Calculated properties

GGA-PBEsol gives In2AlN3 (space group P3m1) (on the lattice of Ga2AlN3) a hole conductivity effective mass (directional harmonic mean) of 0.336 m_0.
GGA-PBEsol predicts that hexagonal La2O2S (space group P-3m1, no. 164) (+0.8% biaxial strain parallel to (0001)) has a hole conductivity effective mass (directional harmonic mean) of 1.664 m_0, a strain-induced change in total energy of 1.413 meV atom⁻¹ and an average in-plane normal stress (+ tensile, − compressive) of 1.467 GPa.
GGA-PBE predicts that sellaite (MgF2) (-2% [001] uniaxial strain) has a hole conductivity effective mass (directional harmonic mean) of 3.053 m_0.
LDA gives wurtzite AlP (space group P63mc) a hole conductivity effective mass (directional harmonic mean) of 0.447 m_0.
GGA-PBE predicts that zinc-blende SiC (at 9 GPa) has a hole conductivity effective mass (directional harmonic mean) of 0.505 m_0. Experimentally, SiC (3C, F-43m) at ambient pressure has a hole mass of 0.45 m_e.
GGA-PBE gives ScInN2 (space group P-4m2, no. 115) (-1% biaxial strain parallel to (001)) a hole conductivity effective mass (directional harmonic mean) of 1.112 m_0, a strain-induced change in total energy of 1.353 meV atom⁻¹ and an average in-plane normal stress (+ tensile, − compressive) of -1.355 GPa.
r²SCAN gives spinel Mg2GeO4 (+2.25% biaxial strain in (001), no Poisson relaxation) (remark: doubtful) a hole conductivity effective mass (directional harmonic mean) of 0.963 m_0.
PBE+D4 predicts that AlBN2 (space group P3m1, no. 156) (uniaxial [1-100] strain of -2.25%, laterally clamped) has a hole conductivity effective mass (directional harmonic mean) of 0.847 m_0, a strain-induced change in total energy of 5.557 meV atom⁻¹ and a uniaxial stress σ (positive in tension) of -9.919 GPa.
GLLB-SC predicts that zinc-blende BP (space group F-43m, no. 216) (at 3 GPa) has a hole conductivity effective mass (directional harmonic mean) of 0.284 m_0.
PBE+D3(BJ) gives Si2N2O (space group Cmc2_1, no. 36) (at 4 GPa) (remark: doubtful) a hole conductivity effective mass (directional harmonic mean) of 2.975 m_0.
GGA-PBEsol predicts that zinc-blende AlAs (space group F-43m) (at 2 GPa) has a hole conductivity effective mass (directional harmonic mean) of 0.242 m_0.
GGA-PBEsol predicts that NaNGeO (space group R3m) has a hole conductivity effective mass (directional harmonic mean) of 1.295 m_0.
GGA-PBEsol gives CsBr (space group Fm-3m, no. 225) (at the lattice parameters of CsI) (remark: doubtful) a hole conductivity effective mass (directional harmonic mean) of 1.894 m_0.
GLLB-SC predicts that ScAl2N3 (space group P3m1, no. 156) (uniaxial [0001] strain of +3%, laterally clamped) (remark: doubtful) has a hole conductivity effective mass (directional harmonic mean) of 1.248 m_0.
r²SCAN predicts that matlockite-type BaFCl (space group P4/nmm) has a hole conductivity effective mass (directional harmonic mean) of 1.607 m_0.
GGA-PBEsol predicts that NaNCO (space group R3m, no. 160) (+0.5% biaxial strain parallel to (0001)) has a hole conductivity effective mass (directional harmonic mean) of 2.463 m_0, a strain-induced change in total energy of -0.013 meV atom⁻¹ and an average in-plane normal stress (+ tensile, − compressive) of 0.190 GPa.
r²SCAN gives Cs2AgSbCl6 double perovskite a hole conductivity effective mass (directional harmonic mean) of 0.406 m_0.
GGA-PBE predicts that cubic antiperovskite Ca3NSb (-2% biaxial strain parallel to (111)) (remark: doubtful: the gap is so narrow that the bands may be inverted) has a hole conductivity effective mass (directional harmonic mean) of 0.136 m_0.
GGA-PBEsol gives zinc-blende GaP (space group F-43m) a hole conductivity effective mass (directional harmonic mean) of 0.207 m_0, a Hill shear modulus of 53.54 GPa, an E_Hill of 132.9 GPa, a C11 of 135.5 GPa and a C12 of 60.45 GPa. As measured, it has a hole mass of 0.6 m_e (cubic), a shear modulus of 56.5 GPa, a Young's modulus of 139 GPa (polycrystal, 298 K), a C11 of 140.5 GPa (298 K) and a C12 of 62.53 GPa (zincblende, single crystal, 300 K, n-type, 1-8e16 cm-3).
LDA predicts that hexagonal K3Sb (remark: doubtful) has a hole conductivity effective mass (directional harmonic mean) of 1.270 m_0.
GGA-PBE gives rock-salt RbI (space group Fm-3m, no. 225) (at 1 GPa) a hole conductivity effective mass (directional harmonic mean) of 0.977 m_0.
r2SCAN+rVV10 gives rock-salt CaS (+1% [001] uniaxial strain) a hole conductivity effective mass (directional harmonic mean) of 0.518 m_0, a strain-induced change in total energy of 1.006 meV atom⁻¹ and a uniaxial stress σ (positive in tension) of 1.299 GPa.
PBEsol+SOC gives rutile SnO2 (-1% biaxial strain parallel to (001)) a hole conductivity effective mass (directional harmonic mean) of 1.362 m_0.
WC gives cubic SrF2 (-1.5% biaxial strain parallel to (110)) a hole conductivity effective mass (directional harmonic mean) of 2.062 m_0, a strain-induced change in total energy of 2.941 meV atom⁻¹ and an average in-plane normal stress (+ tensile, − compressive) of -1.961 GPa.
LDA predicts that VFeBi (space group F-43m, no. 216) has a hole conductivity effective mass (directional harmonic mean) of 1.093 m_0.
LDA gives PbTiO3 (space group P4mm, no. 99) (at 8 GPa) a hole conductivity effective mass (directional harmonic mean) of 0.412 m_0.
GGA-PBE gives InGaB2N4 (space group I-4, no. 82) a hole conductivity effective mass (directional harmonic mean) of 1.114 m_0.
LAK gives rhombohedral perovskite KNbO3 (-0.75% biaxial strain parallel to (0001)) (remark: doubtful) a hole conductivity effective mass (directional harmonic mean) of 1.672 m_0.
GGA-PBEsol predicts that rock-salt CaSe (-1% biaxial strain parallel to (001)) has a hole conductivity effective mass (directional harmonic mean) of 0.372 m_0, a strain-induced change in total energy of 2.251 meV atom⁻¹ and an average in-plane normal stress (+ tensile, − compressive) of -1.408 GPa.
GGA-PBE predicts that GaAlN2 (space group P3m1) (on the lattice of InAlN2) has a hole conductivity effective mass (directional harmonic mean) of 0.468 m_0.
GGA-PBEsol gives B1 NaI a hole conductivity effective mass (directional harmonic mean) of 0.735 m_0, a Hill shear modulus of 9.13 GPa, an E_Hill of 23.26 GPa, a C11 of 36.08 GPa and a C12 of 7.60 GPa. Experimentally, NaI (Fm-3m) has a shear modulus of 8.59 GPa, a Young's modulus of 22 GPa, a C11 of 30.25 GPa and a C12 of 9.12 GPa (single crystal, 300 K).
GGA-PBEsol gives cubic BAs (+0.8% biaxial strain parallel to (111)) a hole conductivity effective mass (directional harmonic mean) of 0.231 m_0, a Hill shear modulus of 126.4 GPa, an E_Hill of 287.7 GPa, a strain-induced change in total energy of 1.936 meV atom⁻¹ and an average in-plane normal stress (+ tensile, − compressive) of 2.867 GPa. Measurements on unstrained BAs (cubic, F-43m) find a Young's modulus of 388 GPa (single crystal). Measurements on unstrained BAs (zinc blende, F-43m) find a shear modulus of 128 GPa (single crystal, from measured elastic constants).